Compound & Symmetry & Functional & Atomic volume [Å³ per atom] & lab value \\
\hline
rhombohedral Al3 Cd1 In1 Mg1 S8 & R3m & PBE & 20.5 & - \\
tetragonal Al3 As1 Sb2 & I-4m2 & MACE-MPA-0+D3(BJ) (machine-learned potential) & 26.6 & - \\
tetradymite-type Bi2Se2Te & - & PET-MAD-S 1.6+D3(BJ) (machine-learned potential) & 30.7 & volume = 29.43 Å³/atom (diffraction) \\
cubic C1 Si7 & P-43m & PBEsol & 17.2 & - \\
rhombohedral As1 Ga2 In3 Sb4 & R3m & PBE & 32.5 & - \\
monoclinic gallium sesquisulfide & - & PET-OMAD-S (machine-learned potential) & 21.3 & volume = 21.34 Å³/atom (294 K, diffraction) \\
hexagonal close-packed rhodium metal & - & revPBE & 14.3 & Rh (Fm-3m): volume = 13.75 Å³/atom (diffraction) \\
Au2O3 & Fdd2 & PBEsol & 13.1 & volume = 12.95 Å³/atom (diffraction) \\
trigonal C1 Hf1 N1 W1 & P31m & r2SCAN & 11.2 & - \\
CsRb3Cl2Br2 & I4/mmm & PBE & 42.2 & - \\
CsPbBrCl2 perovskite & P4/mmm & PBE & 39.5 & - \\
orthorhombic C1 Li2 P2 & Fmmm & PET-OMat-S (machine-learned potential) & 24.2 & - \\
LiAlO2 & P41212 & SevenNet-l3i5 (machine-learned potential) & 10.8 & volume = 10.43 Å³/atom (345 K, diffraction) \\
A15 triniobium aluminide & Pm-3n & PET-OMat-S (machine-learned potential) & 17.7 & - \\
monoclinic Cd3 Ga2 Ge1 O8 & Cm & LDA & 11.8 & - \\
orthorhombic bismuth oxytelluride & Fmmm & PBEsol & 19.9 & - \\
pyrite-type NiS2 & Pa-3 & PBEsol & 14.0 & volume = 15.33 Å³/atom (diffraction) \\
monoclinic S2 Se3 Te1 Zn6 & Pm & r2SCAN & 22.5 & - \\
rhombohedral scandium aluminate & R3c & rigid-ion Morse (force field) & 10.0 & ScAlO3 (Pnma): volume = 9.30 Å³/atom (283 K, diffraction) \\
HfZrTi2N4 & I4/mmm & PBEsol & 10.6 & - \\
monoclinic Co2 Mn3 Ni7 & P2/m & MEAM (force field) & 11.3 & - \\
IrNiGe2 & P21/m & PW91 & 15.3 & - \\
monoclinic Bi1 Sb1 Sc2 Se2 Te4 & Pm & SevenNet-0 (machine-learned potential) & 33.6 & - \\
rhombohedral Au6 Cd1 S6 Zr1 & R3 & MACE-MPA-0+D3(BJ) (machine-learned potential) & 23.2 & - \\